First-principles data

Within PBEsol, LiYRhSb (F-43m) is found to have a mean atomic volume of 17.7 Å³/atom.
NbRhGe (F-43m) was studied in HSE06, where its theoretical band gap equals 1.36 eV.
Within r²SCAN, FeIr7 (Fm-3m) (remark: not the ground state) is found to have a lowest optical-branch frequency at the BZ center (negative for an imaginary mode) of 91.35 cm⁻¹.
ordered AgAl0.5Ga0.5STe (P1) was studied in PBEsol (remark: doubtful), where its ⟨ε∞⟩ equals 8.869 and its static refractive index n(0) averaged over directions equals 2.978.
CuPdP (P4/nmm) was studied in PBEsol+DMFT, where its largest persistent d-electron local moment in the paramagnet equals 0.030 μ_B, its largest equal-time local magnetic moment of any d shell equals 0.776 μ_B and its quasiparticle mass enhancement equals 1.028.
Within N12, Zn2STe (P3m1) (+3% uniaxial strain along [0001]) is found to have a theoretical Eg^dir of 0.357 eV.
Within LDA, HfPtSi (Pnma) is found to have a mean atomic volume of 15.5 Å³/atom. Experimentally, it has a volume of 15.91 Å³/atom (diffraction).
LiTaPtCd (F-43m) was studied in HSE12s, where its mean atomic volume equals 15.7 Å³/atom.
Within HSE06, HfAuIn (F-43m) (+2% biaxial strain in the (001) plane) is found to have a theoretical Eg^dir of 1.032 eV.
Within PBEsol, ordered Hg0.8Cd0.2S0.2Se0.8 (Imm2) is found to have a mean atomic volume of 28.1 Å³/atom.
Nb4Mo3Ir (Pmmm) was studied in MACE-MPA-0 (machine-learned potential), where its formation energy per atom equals -0.24 eV per atom.
ordered LaYP0.5Sb0.5Bi (P2/m) was studied in PBEsol (remark: without LO-TO splitting), where its maximum zone-center phonon frequency (no LO-TO splitting) equals 225 cm⁻¹.